DFT results

formula; symmetry; case; method; remark; result; experimental value
In₃GaAlP₅(010) surface; #44; film 4.0 angstroms in thickness; rev-vdW-DF2; -; electron affinity 4.01 eV; -
SiGe₃O₈; #1; -; MACE-MPA-0 (machine-learned potential); -; formation energy -2.05 eV per atom; -
TiS₃; #11; -; PBE+D3(BJ); -; "shear modulus (Hill average) 28.26 GPa; Young's modulus (Hill average) 70.51 GPa; Poisson's ratio (Hill average) 0.248"; -
W₃MoS₆O₂; #8; -; DFT (LDA); doubtful: it includes the strain energy of another functional's geometry; energy of mixing from W3MoS8 and W3MoO8 in the Imm2 structure 50.66 meV/atom; -
Ga₄AlSb₅; #160; -; PET-OMAD-S+D3(BJ) (machine-learned potential); -; volume 27.6 Å³ per atom; -
ZrTiO₄; #11; -; PET-OMat-S (machine-learned potential); -; volume 12.0 Å³ per atom; -
Pt; #225; substitutional palladium, 1 of 27 replaced; DFT (PBE); doubtful; density of states within about 0.4 eV of the Fermi level 1.547 states/eV per atom; -
InGaAl2O6; Cm; neutral Al vacancy (4-fold site), 30-atom cell; hybrid DFT (HSE06); -; "calculated widest gap near the Fermi level 1.976 eV; calculated gap between filled and empty levels 1.168 eV; net spin moment of the cell 3 μB; largest spin moment on one atom 0.700 μB"; -
alpha′-Ga₂S₃(010) surface; #9; film 6.6 angstroms in thickness; HSE06@PBE; -; calculated band gap 2.98 eV; bulk Ga2S3 (monoclinic, Cc): band gap = 3.05 eV (single crystal, 300 K, thermoreflectance)
SnSi₆C₇; #160; -; DFT (PBEsol); -; formation energy -0.04 eV per atom; -
InGaPAs; #160; neutral indium vacancy, simulation box of 28 atoms; PBE+D3(BJ); doubtful; "net spin moment of the cell 0.471 μB; largest spin moment on one atom 0.140 μB"; -
WMoO₆; #6; nanosheet, layer number N = 1; optB88-vdW; -; calculated smallest direct gap 2.065 eV; -